Simulation summary

Calculations on CdBaF2Cl2 (R-3m) with PBEsol yield a volume of 24 Å³ per atom.

With SevenNet-l3i5 (machine-learned potential), we obtain for In8N7As (Cm) a volume of 17 Å³ per atom.

With PBE, we obtain for Ga2NiMn (Fm-3m) a volume of 13 Å³ per atom.

Calculations on Ti4Si3Ge (Fmmm) (+1.2% uniaxial strain along [001]) with MACE-MPA-0 (machine-learned potential) yield a volume of 15 Å³ per atom.

With PBEsol, we obtain for cubic ZrBaO3 (Pm-3m) (at 8 GPa, started as Pm-3m) a volume of 14 Å³ per atom. As measured, ZrBaO3 (Pm-3m) at ambient pressure has a volume of 14.73 Å³/atom (diffraction).

With Stillinger-Weber (force field), we obtain for ZnCdS2 (P3m1) (+1% biaxial strain in the (0001) plane) a volume of 22 Å³ per atom.

With CHGNet 0.3.0 (machine-learned potential), we obtain for VTi3Si8 (C222) a volume of 14 Å³ per atom.

Calculations on InGaAl6N8 (Pm) with PET-OMAD-S (machine-learned potential) yield a volume of 11 Å³ per atom.

Calculations on NbRuN2 (P4/mmm) (at 6 GPa) with PET-MAD-S 1.6 (machine-learned potential) yield a volume of 10 Å³ per atom.

With r2SCAN, we obtain for MgS (P6_3mc) a volume of 23 Å³ per atom. Experiment gives MgS (Fm-3m) a volume of 17.61 Å³/atom (diffraction).

Calculations on Ti2CN (Pmmn) (+0.8% uniaxial strain along [100]) with MACE-MPA-0 (machine-learned potential) yield a volume of 10 Å³ per atom.

Calculations on TiGeO4 (F-43m) (at 4.5 GPa) with BLYP yield a volume of 23 Å³ per atom.

With PBE, we obtain for Sc2YN3 (P-3m1) a volume of 13 Å³ per atom.

Calculations on Cs3Sb (Fm-3m) (at 2 GPa) with PBE yield a volume of 44 Å³ per atom.

Calculations on AlGaAsSb (P3m1) (+2.4% uniaxial strain along [1-100]) with LDA yield a volume of 26 Å³ per atom.

With LDA, we obtain for Sc2I3Br3 (R3) a volume of 32 Å³ per atom.

With PBEsol, we obtain for wurtzite InP (P63mc) a volume of 26 Å³ per atom. In experiments on InP (F-43m), the volume is 25.27 Å³/atom (diffraction).

With Stillinger-Weber (force field), we obtain for 6H-ZnS (started as P63mc (form 1)) a volume of 20 Å³ per atom. In experiments on ZnS (10-layer polytype, P63mc), the volume is 19.76 Å³/atom (diffraction).

Calculations on AlGaInP3 (P3m1) (+2% biaxial strain in the (10-10) plane) with GFN1-xTB (tight binding) yield a volume of 24 Å³ per atom.

With LDA, we obtain for K2NiF4-type TiSr2O4 (+1% uniaxial strain along [100]) a volume of 13 Å³ per atom. When unstrained TiSr2O4 (I4/mmm) is measured, the volume is 13.58 Å³/atom (diffraction).

Calculations on GeSc2Se2Te2 (Imm2) (-3% uniaxial strain along [001]) with CHGNet 0.3.0 (machine-learned potential) yield a volume of 26 Å³ per atom.

Calculations on zincblende GaP (+1.6% biaxial strain in the (001) plane) with PBE yield a volume of 21 Å³ per atom. In experiments on unstrained GaP (F-43m), the volume is 20.24 Å³/atom (diffraction).

With rSCAN, we obtain for Al4AgPtRu2 (R-3m) a volume of 14 Å³ per atom.

Calculations on Mg3Al2O6 (R3m) with PBEsol yield a volume of 11 Å³ per atom.

Calculations on Ba2SnTiO6 (P4/mmm) (-1% biaxial strain in the (001) plane) with PBE yield a volume of 14 Å³ per atom.

Calculations on NbAlC2 (P3m1) with PBEsol yield a volume of 12 Å³ per atom.

Calculations on cubic LaAlO3 (Pm-3m) (+2% uniaxial strain along [110]) with r²SCAN+D3(BJ)-ATM+SOC yield a volume of 11 Å³ per atom. As measured, unstrained LaAlO3 (Pm-3m) has a volume of 11.11 Å³/atom (diffraction).

With LDA, we obtain for Cs2SiF6 (Fm-3m) (+1% uniaxial strain along [111]) a volume of 18 Å³ per atom. In experiments on unstrained Cs2SiF6 (Fm-3m), the volume is 19.52 Å³/atom (diffraction).

With EAM (force field), we obtain for MoSi2-type Au2Al (I4/mmm) a volume of 17 Å³ per atom.

Calculations on InN (P6_3/mmc) with PBE yield a volume of 13 Å³ per atom. In experiments on InN (P63mc), the volume is 15.39 Å³/atom (diffraction).

Calculations on Bi4Te2Se (R-3m) (+0.8% uniaxial strain along [1-100]) with GFN1-xTB (tight binding) yield a volume of 30 Å³ per atom.

Calculations on SrIn2SbP (P63mc) (+1.5% uniaxial strain along [0001]) with PBE yield a volume of 31 Å³ per atom.